Computed values

| Crystal | Symmetry | Case | Method | Remark | Result | expt. |
|---|---|---|---|---|---|---|
| orthorhombic Ga3AlN4 | Amm2 | +3% [001] uniaxial strain, lateral dimensions fixed | PET-OMat-S (machine-learned potential) | - | strain energy per atom 8.325 meV/atom; applied uniaxial stress (σ > 0 for tension) 7.676 GPa | - |
| tetragonal Rb4TeSe | P4/mmm | - | r2SCAN+D4 | - | volume 47 Å3/atom | - |
| trigonal MgGeSe2 | P-3m1 | - | r²SCAN | - | average electron effective mass 0.17 m_e | - |
| trigonal PtZr2S3Se3 | P3m1 | - | r2SCAN+D3(BJ) | - | volume 23 Å3/atom | - |
| monoclinic Sb4Te4SeS | P2/m | - | r2SCAN+rVV10 | - | calculated direct band gap 0.221 eV | - |
| trigonal WNb2AlC2 | P3m1 | - | LAK | - | calculated Eg 0.0 eV | - |
| trigonal CdSnTeO6 | P312 | using the CdGeTeO6 cell parameters | r²SCAN | - | lowest zone-centre optic mode frequency (negative when imaginary) 99.96 cm⁻¹ | - |
| hexagonal Mo3GaC2 | P63/mmc | using the V3GaC2 cell parameters | SOGGA11 | - | mean density of states in a window of roughly ±0.4 eV centred on EF 0.632 states/eV per atom | - |
| trigonal Hg2Be2SSe3 | P3m1 | - | GW (G0W0@HSE06) | - | calculated Eg 1.1 eV | - |
| hexagonal Zr3IrCoNiAl3 | P-6 | - | HSE06 | doubtful: it relaxed to a cell whose proportions differ from the given one's by over 8% | mean density of states in a window of roughly ±0.2 eV centred on EF 0.212 states/eV per atom | - |
| monoclinic AlIn3NP3 | Cm | - | r²SCAN | - | formation energy -0.4 eV atom⁻¹ | - |
| tetragonal CaZrCo2 | P4/mmm | using the CaZrIr2 cell parameters | rSCAN | - | calculated Eg 0.0 eV | - |
| monoclinic MgZn5SSe5 | Cm | - | HSE06 | - | volume 22 Å3/atom | - |
| MgCdO2 | Pmmn | - | optB88-vdW | - | calculated direct band gap 1.553 eV | - |
| tetragonal Co4GeSi | P4/mmm | - | MS0 | doubtful | formation energy 0.0 eV atom⁻¹ | - |
| trigonal BaPbBO3Br | P3 | +1.2% (0001) biaxial strain | r²SCAN | without LO-TO splitting | top zone-centre optical mode 1207 cm⁻¹ | - |
| tetragonal CaGaAlTe4 | P4/nbm | - | DD-r2SCANH+SOC | - | calculated Eg 1.6 eV | - |
| rhombohedral Y2InO | R-3m | - | AM05 | doubtful: it includes the strain energy of another functional's geometry | formation energy -1.6 eV atom⁻¹ | - |
| Ta2WMoP4 | P-6m2 | - | HSE06 | doubtful: it includes the strain energy of another functional's geometry | formation energy -0.8 eV atom⁻¹ | - |
| RaPtBr6 | R-3m | - | HSE06 | - | single-crystal elastic constant C13 11.72 GPa; single-crystal elastic constant C33 52.29 GPa; single-crystal elastic constant C44 10.69 GPa; Hill-averaged Poisson ratio 0.273; longitudinal sound velocity vl (polycrystalline) 1.741 km s⁻¹; transverse elastic wave velocity in the polycrystal 0.973 km s⁻¹ | - |
| hexagonal AgCuS | P63/mmc | using the NaCuS cell parameters | r²SCAN | - | lowest zone-centre optic mode frequency (negative when imaginary) -39.80 cm⁻¹ | - |
| BaS | P63/mmc | - | evGW0@PBEsol | - | calculated direct band gap 3.603 eV | BaS (NaCl type, Fm-3m): smallest direct gap = 3.94 eV (single crystal, 2 K, direct gap at X point) |
| orthorhombic KAlSeTe | I212121 | +3.6% [010] uniaxial strain | r2SCAN+SOC | - | calculated Eg 2.8 eV | - |
| B3 ZnO | - | - | mBEEF | - | volume 12 Å3/atom | ZnO (P63mc): volume = 11.80 Å³/atom (diffraction) |
| tetragonal Li5Cu | P4/mmm | using the Ag5Cu cell parameters | PBEsol | - | lowest zone-centre optic mode frequency (negative when imaginary) 85.84 cm⁻¹ | - |
| rhombohedral SnBi2Se2Te2 | R3m | +1.6% (0001) biaxial strain, out-of-plane dimension fixed | r2SCAN+rVV10 | without LO-TO splitting | top zone-centre optical mode 164 cm⁻¹ | - |
| monoclinic Tl3In2Cl2Br3 | Cm | - | optB88-vdW | doubtful | directionally averaged hole effective mass (harmonic mean) 0.434 m_e | - |
| SrCoGa | P4/nmm | - | MACE-MPA-0 (machine-learned potential) | - | formation energy -0.2 eV atom⁻¹ | - |
| tetragonal Sr2TiNbO6 | I4/m | - | HSE06 | - | mean density of states in a window of roughly ±0.2 eV centred on EF 0.166 states/eV per atom | - |
| cubic Mn6InGaC2 | Fm-3m | -1% [001] uniaxial strain | AM05 | - | net spin moment 1.5 μB/atom | - |
| tetragonal MgRh2PdB | P4/mmm | - | SCAN | - | mean density of states in a window of roughly ±0.2 eV centred on EF 0.804 states/eV per atom | - |
| orthorhombic GaAl2N3 | Imm2 | +0.75% [001] uniaxial strain | PBEsol | - | volume 11 Å3/atom | - |